Computed values

We ran r2SCAN on anatase-type ZrO2 (#141) (biaxial ε_∥ = -1%, (001) plane) (remark: without LO-TO splitting) and found that its top zone-centre optical mode is 642 1/cm. Experimentally, unstrained ZrO2 (monoclinic, P21/c) has a highest zone-centre phonon of 753 cm⁻¹ (powder, Raman spectroscopy).
When a sheet of GaSe is calculated with PBE, the frequency of the lowest Γ-point optical mode (negative values denote imaginary frequencies) is 52.22 1/cm.
We ran PBEsol on NbCuCo2 (#123) (remark: without LO-TO splitting) and found that its top zone-centre optical mode is 268 1/cm.
We ran MACE-MPA-0 (machine-learned potential) on AgPbLaTeO6 (F-43m) and found that its formation energy from the elements is -1.51 eV per atom.